DFT results

La10OSe14 [I41/acd] by MS2 → lattice constant a 15.891 Å, lattice constant c 21.014 Å; vs lab value: a = 15.92, c = 21.065 Å (293 K, diffraction)
C15 Cr2Nb by BEEF-vdW → energy of formation -0.01 eV/atom; vs lab value: formation enthalpy = -5 kcal/mol, or -0.0723 eV/atom (298 K)
pyrope (Al2Mg3O12Si3) by HSE06+D3 → highest phonon at Γ with LO-TO splitting 1095 cm⁻¹
3C-SiC [F-43m] by BLYP → TO phonon at Γ 757 cm⁻¹; vs lab value: zone-centre TO phonon = 796.2 cm⁻¹ (3C, single crystal, 298 K, zero-pressure value of fit to pressure-dependent data, Raman scattering)
L12 Rh3Zr by r²SCANh → elastic constant C33 370 GPa, elastic constant C44 161 GPa, elastic constant C66 161 GPa
monoclinic LaNbO4 by r²SCAN0 → calculated least direct gap 6.61 eV; vs lab value: band gap = 4.35 eV (monoclinic fergusonite, powder, UV-vis diffuse reflectance)
CdSb-type AsZn by OFR2 → volume 19.0 Å³/atom; vs lab value: volume = 19.49 Å³/atom (300 K, diffraction)
D019 CdMg3 by PBE+D3 → energy of formation -0.08 eV/atom; vs lab value: formation enthalpy = -22.6 kJ/mol for CdMg3 (298 K)
NiO4W [P2/c] by PBEsol+U, on the crystal relaxed again in that, with a U of 6.2 eV on Ni and 6.2 eV on W (remark: the highest polar mode's) → TO phonon at Γ 845 cm⁻¹
EuCd2P2 [P-3m1] by revPBE → volume 24.1 Å³/atom
B4Cr3 [Immm] by revTPSS → spin moment of Cr 0.00 μB
BaGd2ZnO5 [Pnma] by hybrid DFT (HSE06) → calculated band gap 4.60 eV
half-Heusler HfNiSn [F-43m] by rVV10 → energy of formation -0.57 eV/atom
BKO2 [R-3c] by DFT (PBEsol) → energy of formation -2.33 eV/atom; vs lab value: formation enthalpy = -2.543 eV/atom (298.15 K)
NaO10Te4Y [P42/nbc], on the r2SCAN structure by an optimally tuned hybrid with spin-orbit coupling → calculated band gap 5.38 eV
Ba4Ga4SnSe12 [P-421c] by DFT (r2SCAN) → cohesive energy 3.92 eV per atom